Computed values

Formula & Symmetry & Method & Result & experimental value \\
\hline
WO3 & Pm & r2SCAN meta-GGA & ΔH$_{f}$ -2.25 eV/atom & WO3 (P21/c): formation enthalpy -201.4 kcal/mol \\
Ag5MgSbO6 & P-31c & r2SCAN meta-GGA & Mg-site V$_{zz}$ 0.65 ×10²¹ V/m²; magnesium electric field gradient (EFG) asymmetry parameter 0.00; Mg quadrupolar coupling magnitude 3.13 MHz; maximum magnesium nuclear quadrupole resonance (NQR) frequency 0.939 MHz; Sb-site V$_{zz}$ 0.45 ×10²¹ V/m²; antimony electric field gradient (EFG) asymmetry parameter 0.00 & - \\
Ce3Sn & Pm-3m & r2SCAN meta-GGA & volume 28.9 Å³ per atom & volume 29.90 Å³/atom (diffraction) \\
NaSbI$_{4}$ & C2/m, #12 & r2SCAN+rVV10 & formation energy relative to the convex hull 24 meV per atom; cohesive energy E$_{c}$ 2.33 eV/atom; ρ$_{calc}$ 4.67 g/cm^3; ΔH$_{f}$ (incl. SOC) -0.696 eV/atom & - \\